First-principles data

| Compound | Symmetry | Case | Functional | Remark | Highest phonon wavenumber at q = 0 (without LO–TO splitting) [cm⁻¹] | experiment |
|---|---|---|---|---|---|---|
| Al<sub>2</sub>GaBN<sub>4</sub> | I-42m, No. 121 | biaxially strained by -2% in the (001) plane | PBEsol | without LO-TO splitting | 829 | - |
| potassium azide | R-3m, No. 166 | - | r²SCAN | without LO-TO splitting | 2226 | KN3 (I4/mcm): highest zone-centre phonon 2030 cm⁻¹ (powder, IR spectroscopy) |